First-principles data

Calculations on MgO3Ti in P4mm, no. 99 with LDA (remark: without LO-TO splitting) yield an ω_max(Γ) of 802 1/cm. Experimentally, MgO3Ti (R-3) has a highest zone-centre phonon of 714 cm⁻¹ (powder, 293 K, Raman spectroscopy).